First-principles data

Calculations on Cr$_4$S$_3$Se$_3$ (No. 146) (-0.8% uniaxial deformation along [0001]) with DFT (r2SCAN) (remark: doubtful) yield an electron band mass of 0.36 mₑ.
With Stillinger-Weber (force field), we obtain for zinc-blende CdS (F-43m) (-2% biaxial strain in the (001) plane) a volume of 24.2 Å^3/atom. As measured, unstrained CdS (F-43m) has a volume of 24.81 Å³/atom (diffraction).
With PET-OMat-S (machine-learned potential), we obtain for Li$_3$SrAlTe$_4$ (No. 215) (-2% (001) biaxial strain) a volume of 31.2 Å^3/atom.
With DFT (PBE), we obtain for rock-salt ScS (Fm-3m) a formation energy from the elements of -1.87 eV/atom. Measurements on it find a formation enthalpy of -413 kJ/mol (powder, 298 K, mass-loss Knudsen effusion).